First-principles data

LAK predicts that Ca2AsI (R-3m) (on the lattice of Ca2PI) has a calculated lowest direct bandgap of 2.127 eV. HSE06 predicts that the calcium zirconium nitride CaZrN2 (#166) has a calculated lowest direct bandgap of 2.157 eV. DD-RSH-CAM gives GaSeBr (#11) a calculated lowest direct bandgap of 4.092 eV. HLE16 gives the potassium fluoride KF (#225) a calculated lowest direct bandgap of 8.738 eV. In the lab, it shows a band gap of 10.7 eV (rocksalt). HSE06+D3(BJ) predicts that r-BS (#166) has a calculated lowest direct bandgap of 4.277 eV. HSE06 gives the silver aluminum sulfide AgAlS2 (#84) (in the unit cell of AgAlSe2) a calculated lowest direct bandgap of 4.124 eV. In experiments on AgAlS2 (I-42d), the band gap is 3.19 eV (the energy of the direct band-edge exciton, at 300 K, by thermoreflectance spectroscopy, on a single crystal). revPBE0 gives Rb2H2SSe (#6) a calculated lowest direct bandgap of 4.828 eV. LAK gives gamma-Si3N4 (uniaxial [111] strain of +4.5%) a calculated lowest direct bandgap of 3.951 eV. Measurements on unstrained Si3N4 (cubic spinel, Fd-3m) find a band gap of 4.8 eV (powder, soft X-ray absorption and emission spectroscopy). DD-r2SCANH gives the scandium indium nitride ScInN2 (#59) (uniaxial [001] strain of -2%) a calculated lowest direct bandgap of 3.371 eV. HSE06 predicts that the niobium sulfide Nb2S5 (#15) has a calculated lowest direct bandgap of 1.030 eV. DD-RSH-CAM predicts that Mg2SeTe (I-42d) (at 3 GPa) has a calculated lowest direct bandgap of 3.942 eV. DD-r2SCANH gives Mg2Ba2P2O (#139) a calculated lowest direct bandgap of 1.368 eV. M08-SO predicts that GaBAs2 (#160) (under an applied pressure of 7.5 GPa) has a calculated lowest direct bandgap of 3.610 eV. MN15 gives Ga3InTe3S (#156) (under biaxial strain of +2% in the (0001) plane) a calculated lowest direct bandgap of 2.037 eV. HLE17 gives TiPtSi (F-43m) (+0.5% biaxial strain in the (001) plane) a calculated lowest direct bandgap of 1.434 eV. HISS predicts that the cesium zinc bismuth arsenide CsZn4BiAs2 (#123) (uniaxial [001] strain of +2%) (remark: doubtful) has a calculated lowest direct bandgap of 0.410 eV.